DFT results

Within EAM (force field), Co$_{2}$CuAl (I4/mmm) is found to have a volume of 12.5 Å³ per atom.
AlB2-type lutetium diboride was studied in DFT-PBEsol, where its volume equals 10.9 Å³ per atom. In the lab, LuB2 (P6/mmm) shows a volume of 11.26 Å³/atom (diffraction).
SrLaAuSTe$_{2}$ (Cmcm) (ε$_{biax}$ = -1.6% in the (001) plane) was studied in DFT-r2SCAN, where its volume equals 28.8 Å³ per atom.
Within HSE06+D3(BJ), TaSe$_{2}$ (tantalum(IV) selenide) (R$\bar{3}$m) is found to have a volume of 20.7 Å³ per atom. As measured, TaSe2 (P63/mmc) has a volume of 21.67 Å³/atom (diffraction).
1T-NbTe2 (P-3m1) (at 0.5 GPa) was studied in r²SCAN+D3(BJ), where its volume equals 26.5 Å³ per atom. As measured, NbTe2 (C2/m) at ambient pressure has a volume of 26.20 Å³/atom (diffraction).
TiRe$_{3}$S$_{5}$Te$_{3}$ (P3m1) was studied in rVV10, where its volume equals 21.4 Å³ per atom.
K$_{2}$PbGeBr$_{6}$ (R3) (under an applied pressure of 3 GPa) was studied in SevenNet-l3i5 (machine-learned potential), where its volume equals 31.6 Å³ per atom.
Within DFT-PBEsol, Be$_{4}$SO$_{3}$ (Amm2) (ε$_{biax}$ = +2% in the (001) plane) is found to have a volume of 9.1 Å³ per atom.
Within MS-PBEl, SrEuPt2Ge6 (Amm2) is found to have a volume of 20.3 Å³ per atom.
Within DFT-PBEsol, Zr2TaNb5S12 (P1) is found to have a volume of 20.4 Å³ per atom.
Within PET-OMat-S (machine-learned potential), K2SiCl6 (Fm-3m) is found to have a volume of 26.9 Å³ per atom.
Within DFT-PBEsol, Ti$_{4}$NbMo$_{3}$N$_{4}$ (I4mm) is found to have a volume of 11.8 Å³ per atom.